DFT results

| crystal | space group | case | theory | remark | result | lab value |
|---|---|---|---|---|---|---|
| Pb6CdSnS8 | P2/m | neutral S vacancy (next to 2 Cd and 4 Pb), 32-atom cell | r2SCAN+SOC | - | theoretical energy of the lowest unoccupied state relative to the highest occupied state 0.096 eV | - |
| RbK2TeH | P4/mmm | selenium replacing tellurium (Se_Te), 1 in 8 | r2SCAN meta-GGA | - | mean distance between the dopant and its 12 nearest neighbours 3.776 Å | - |
| TiTa4W5 | P4/mmm | (110) surface, 6.8 Å film | r2SCAN+SOC | doubtful: it includes the strain energy of another functional's geometry | specific surface energy 3.03 J/m2 | - |
| Mg2V2O7 | P-1 | arsenic replacing oxygen (As_O) (site 2 of 7), 7.14% As | GW (G0W0 from r2SCAN) | doubtful | theoretical largest gap near E_F 1.924 eV | - |
| PbTe2(100) | Pnnm | 9.2 Å film | DFT (PBEsol) | - | specific surface energy 0.36 J/m2 | - |
| Ni4AgIn | F-43m | cobalt replacing nickel (Co_Ni), 1 in 16 | HSE06 hybrid DFT | - | density of electronic states g(E) within roughly 0.4 eV on either side of the Fermi level 0.328 states/eV per atom; spin polarization ratio near the Fermi energy -12.50 %; net spin magnetization integrated over the cell 10.9 Bohr magnetons; highest spin moment of any atom 1.874 Bohr magnetons | - |
| chalcopyrite ZnSnAs2 | - | tungsten replacing zinc (W_Zn), 10% W | HSEsol | - | theoretical largest gap near E_F 0.506 eV; theoretical energy of the lowest unoccupied state relative to the highest occupied state 0.379 eV | undoped ZnSnAs2 (I-42d): band gap 0.7 eV |
| Ni6Ge2Si(10-10) | P-62m | 16.7 Å film | DFT-LDA | doubtful: it includes the strain energy of another functional's geometry | specific surface energy 2.24 J/m2 | - |
| MgCdZn4S6 | P3m1 | - | mBEEF | - | theoretical largest gap near E_F 2.491 eV; theoretical energy of the lowest unoccupied state relative to the highest occupied state 2.491 eV | - |
| Nb2WMoSe8 | P-6m2 | neutral W-on-Nb antisite, 36-atom cell, from the pure elements | rVV10 | - | defect formation energy 0.99 eV | - |
| Pd3Cu2Sb | P2/m | - | DFT (PBEsol) | - | a 3.971 Å; b lattice parameter 3.756 Å; unit cell dimension c 6.163 Å; calculated density 10.84 g/cm³; ⟨d_NN⟩ 2.648 Å; mean nearest-neighbour (NN) distance of copper for a coordination number of 12 2.725 Å | - |
| CaRh2GeP | I4mm | neutral calcium vacancy (V_Ca), 25-atom cell | HSE06 hybrid DFT | - | density of electronic states g(E) within roughly 0.4 eV on either side of the Fermi level 0.305 states/eV per atom | - |
| Fe2CoPd3(110) | P4/mmm | 7.5 Å film | HSE12s | - | E_vac − E_F 4.23 eV | - |
| epsilon-Fe5Al8 | - | - | HSE06 hybrid DFT | - | density of electronic states g(E) within roughly 0.4 eV on either side of the Fermi level 0.294 states/eV per atom; spin polarization ratio near the Fermi energy -6.58 %; highest spin moment of any atom 2.862 Bohr magnetons | - |
| C15b MgLaNi4 | - | lithium replacing magnesium (Li_Mg), 1 in 4 | DFT (PBEsol) | - | density of electronic states g(E) within roughly 0.4 eV on either side of the Fermi level 0.796 states/eV per atom | - |
| Sc2Ni6Si(0001) | P-3m1 | 15.9 Å film | HSE06 hybrid DFT | - | E_vac − E_F 4.42 eV | - |
| BaB6(110) | Pm-3m | 6.0 Å film | PBEsol+D3 | doubtful | E_vac − E_F 4.48 eV | BaB6 (Pm-3m): work function 3.45 eV (Richardson work function, thermionic emission) |
| MoAl5 | P6322 | tungsten replacing aluminum (W_Al) (site 3 of 3), 1 in 30 | SevenNet-l3i5 (machine-learned potential) | - | substitution energy E_sub 0.28 eV | - |
| ordered Al0.5Ga1.5Ge2O7 | P1 | - | r2SCAN meta-GGA | - | calculated density 4.745 g/cm³; ⟨d_NN⟩ 1.755 Å; a 5.349 Å; b lattice parameter 5.384 Å; unit cell dimension c 9.838 Å; mean nearest-neighbour (NN) distance of aluminum for a coordination number of 5 1.848 Å | - |
| Hf3GaN2 | P63/mmc | - | MACE-MPA-0 (machine-learned potential) | - | bulk elastic modulus 173 GPa | - |
| Sn2Ge5 | P-1 | antimony replacing germanium (Sb_Ge) (site 2 of 5), 1 in 20 | optB86b-vdW | doubtful: it includes the strain energy of another functional's geometry | substitution energy E_sub 0.42 eV | - |
| KBiSeTe | R3m | antimony replacing selenium (Sb_Se), 1 in 7 | TASK | - | net spin magnetization integrated over the cell 1 Bohr magnetons; highest spin moment of any atom 0.198 Bohr magnetons | - |
| CaCuIn2 | Cmcm | - | r2SCAN meta-GGA | - | a 4.431 Å; b lattice parameter 10.76 Å; unit cell dimension c 7.417 Å | a = 4.442, b = 10.68, c = 7.449 Å (diffraction, on the paper's own axes) |
| Fe3Ir8 | C2/m | (100) surface, 4.1 Å film | DFT (PBEsol) | - | total magnetic moment per atom 0.74 Bohr magnetons per atom | - |
| HfTaS2Se2 | P3m1 | chlorine replacing sulfur (Cl_S) (next to 3 Hf), 1 in 8 | HSE06+D3(BJ) | doubtful: it includes the strain energy of another functional's geometry | substitution energy E_sub 0.30 eV | - |
| K2MgCoH6 | P-3 | neutral native potassium interstitial (K_i), 30-atom cell, from the pure elements | r2SCAN meta-GGA | doubtful: the cells may be in different spin or electronic states, so their differences needn't come from the stated change | defect formation energy 1.31 eV | - |
| TaPtSi | P21/m | - | r2SCAN meta-GGA | - | a 4.167 Å; b lattice parameter 3.497 Å; unit cell dimension c 6.490 Å; calculated density 14.50 g/cm³; ⟨d_NN⟩ 2.490 Å; mean nearest-neighbour (NN) distance of silicon for a coordination number of 11 2.765 Å | - |
| LaAu2Ag2(100) | I4/mmm | 8.0 Å film | HISS | doubtful: it includes the strain energy of another functional's geometry | specific surface energy 1.01 J/m2 | - |
| Zr2TiCu(110) | P4/mmm | 8.7 Å film | PET-MAD-S 1.6 (machine-learned potential) | - | specific surface energy 1.74 J/m2 | - |
| SrAgP | P63/mmc | - | DFT (PBEsol) | - | volume 22.5 Å^3/atom | volume 23.09 Å³/atom (diffraction) |
| MgCo | Fd-3m | manganese replacing cobalt (Mn_Co) (site 1 of 2), 1 in 12 | DFT-LDA | - | density of electronic states g(E) within roughly 0.4 eV on either side of the Fermi level 1.025 states/eV per atom; spin polarization ratio near the Fermi energy 5.66 %; highest spin moment of any atom 1.985 Bohr magnetons | - |
| Sr3Zn3Ga(010) | P-1 | 11.1 Å film | r2SCAN meta-GGA | doubtful: it includes the strain energy of another functional's geometry | specific surface energy 0.41 J/m2 | - |